DFT results

crystal	symmetry	system	theory	remark	highest-frequency Γ mode without LO–TO splitting [cm^-1]	measured
SnSi4C5	I-4m2	at 10 GPa	PBEsol	without LO-TO splitting	920	-
InAlPAs	Pmm2	-	PBEsol	without LO-TO splitting	399	-
Ca2TiSnO6	Fm-3m	-	vdW-DF-C09	without LO-TO splitting	878	-
TiO2	P4_2/nmc	-	PBEsol+SOC	without LO-TO splitting	668	TiO2 (rutile, P42/mnm): highest zone-centre phonon 826 cm⁻¹ (Raman)
BaPbO2S	P4/mmm	-	MACE-MPA-0 (machine-learned potential)	without LO-TO splitting	358	-
Cs5RbF6	P-3m1	-	PBEsol	without LO-TO splitting	236	-
PbSnAs2	R3m	-	PET-OMAD-S+D3(BJ) (machine-learned potential)	without LO-TO splitting	242	-
SrPbSn2O6	I-42m	-	SevenNet-l3i5 (machine-learned potential)	without LO-TO splitting	697	-
BaTiO3	Amm2	biaxial ε∥ = +0.5%, (001) plane	PBE	without LO-TO splitting	548	unstrained BaTiO3 (Amm2): highest zone-centre phonon 532 cm⁻¹ (Raman scattering)
Sc2InGaN4	R-3m	-	PBEsol	without LO-TO splitting	629	-
LaNaO2	R-3m	fixed LaCuO2 cell	PBE	without LO-TO splitting	693	-
zincblende BP	-	-	PBEsol	without LO-TO splitting	810	highest zone-centre phonon 794 cm⁻¹ (zinc blende, 300 K, Raman scattering)